DFT results

## RhNi2Sn in P4/mmm
DFT (PBEsol) results
net magnetic moment μ: 0.1 μ_B/atom

## MnCoCl3I in P1
DFT-LDA results
remark: not the ground state
highest spin moment of any atom: 4.715 μB

## Ta2Sn in P63/mmc
DFT (PBEsol) results
ΔH_f: 0.1 eV/atom

## Mo3Ru3Ga2 in R3m, biaxial ε_∥ = +1%, (0001) plane
HSE06 hybrid DFT results
atomic volume: 14 Å3/atom

## RuFeP4 in P2/m, +2% biaxial strain in the (001) plane
DFT (PBEsol) results
atomic volume: 14 Å3/atom

## MgZn2Te3 in Cc
DFT (PBEsol) results
atomic volume: 30 Å3/atom

## In2Al3As4Bi in I-4m2
DFT (PBEsol) results
computed E_g (direct): 0.165 eV

## GaB2NP2 in P3m1, same cell size and shape as GaB2NAs2
DFT (PBEsol) results
electron band mass: 0.21 mₑ

## CsK2InBr4 in I4/mmm, at 2 GPa
DFT (PBEsol) results
computed electronic band gap: 2.1 eV

## Ge5S4Se6 in P3m1
HSE06+D3(BJ) results
computed E_g (direct): 0.853 eV

## HfPtSe2Te2 in P3m1, same cell size and shape as TiPtSe2Te2
r²SCAN+D3(BJ) results
mean NN distance: 2.642 Å
mean Hf-site bond distance (CN = 6): 2.751 Å

## Co3CuTi2 in P3m1, at 4.5 GPa
GAM results
remark: doubtful
atomic volume: 13 Å3/atom

## Ag2PbSiO4 in I-4, at 8 GPa
PET-MAD-S 1.6 (machine-learned potential) results
atomic volume: 13 Å3/atom

## L12 MnPt3 in Pm-3m
SevenNet-l3i5 (machine-learned potential) results
polycrystalline longitudinal sound velocity: 4.343 km/s
polycrystalline shear wave velocity: 2.190 km/s
θ_D from the mean sound velocity: 294.9 K

## Ba4Ni in Fdd2
PET-OMat-S (machine-learned potential) results
remark: without LO-TO splitting
highest phonon wavenumber at q = 0 (without LO–TO splitting): 108 cm⁻¹

## V7Ge in I4/mmm
WC results
average DOS within approximately ±0.2 eV of the Fermi level: 1.375 states/eV per atom

## Ga3AlPSb3 in R3m
OFR2 results
average DOS within approximately ±0.2 eV of the Fermi level: 0.038 states/eV per atom

## HgIn4Sb4Te in R3m
DFT-LDA results
remark: doubtful: it includes the strain energy of another functional's geometry
ΔH_f: -0.1 eV/atom

## La3Ni2N6 in I4/mmm
AM05 results
remark: doubtful: it includes the strain energy of another functional's geometry
ΔH_f: -0.7 eV/atom

## Li4OBr2 in I4/mmm, biaxial ε_∥ = +2%, (110) plane
HSE06 hybrid DFT results
computed E_g (direct): 6.031 eV
hole eff. mass (directional harmonic avg.): 2.060 mₑ

## wurtzite HgS
HSE06+D3(BJ) results
computed E_g (direct): 0.532 eV
relative total energy (P3221 phase taken as zero): 7.64 meV atom⁻¹
experimental value: HgS (red HgS, P3121): band gap = 2.1 eV

## Y2Rh5P2 in P4/mmm
DFT (PBEsol) results
atomic volume: 16 Å3/atom

## TlSe-type InGaSe2 in I4/mcm, +1.6% uniaxial strain along [110]
HISS results
computed electronic band gap: 0.4 eV

## HfVO4 in P4/nmm
HLE17 results
net magnetic moment μ: 0.2 μ_B/atom

## Hg3Sn2Se2Te3 in C2/m
DFT (PBEsol) results
remark: without LO-TO splitting
highest phonon wavenumber at q = 0 (without LO–TO splitting): 135 cm⁻¹

## Ni3Co in P63/mmc, biaxial ε_∥ = -1.2%, (0001) plane
DFT (PBEsol) results
average DOS within approximately ±0.2 eV of the Fermi level: 1.484 states/eV per atom
spin polarization near the Fermi level: -79.20 %
highest spin moment of any atom: 1.713 μB
strain-induced change in total energy: 4.459 meV atom⁻¹
mean biaxial stress (tension positive): -6.011 GPa
experimental value: unstrained Ni3Co (alloy, Fm-3m): ordered moment = 1.9 μB (for Co, neutron diffuse scattering)

## Ni3Au2Zn3 in P-4m2, uniaxially strained by -0.75% along [001]
r2SCAN meta-GGA results
mean transverse normal strain: 0.297 %

## MgZn2O3 in P3m1
r2SCAN meta-GGA results
unit cell dimension a: 3.250 Å
c: 15.49 Å
D_calc: 4.758 g/cm^3
mean NN distance: 1.970 Å
shortest Mg nearest-neighbour distance: 1.959 Å
maximum first-shell Mg–neighbour separation r_max: 1.981 Å

## VS3 in P-1, +3% [100]/[010] shear strain
rVV10 results
net magnetic moment μ: 0.0 μ_B/atom

## MgZn5Se2Te4 in P3m1
DFT (PBEsol) results
D_calc: 5.272 g/cm^3
mean NN distance: 2.554 Å
unit cell dimension a: 4.210 Å
c: 20.92 Å
mean Zn-site bond distance (CN = 4): 2.568 Å

## Al2B4SbPAs4 in Cm
HSE06 hybrid DFT results
ΔH_f: -0.1 eV/atom

## La2Ni3MnPb4 in P-4m2
DFT (PBEsol) results
remark: not the ground state
net magnetic moment μ: 0.4 μ_B/atom